First-principles data

[PBE] BaCd2P2 (P-3m1), biaxially strained by +0.8% in the (0001) plane: theoretical band gap = 0.7 eV [experimental value: unstrained BaCd2P2 (P-3m1): band gap 1.46 eV (powder, photoluminescence)]
[PBEsol] Ru2Ni2CuAl5 (P2/m), +2.4% uniaxial strain along [001], other dimensions held: mean NN distance = 2.533 Å, shortest Al nearest-neighbour distance = 2.499 Å, longest center-to-vertex distance in the Al coordination polyhedron = 3.166 Å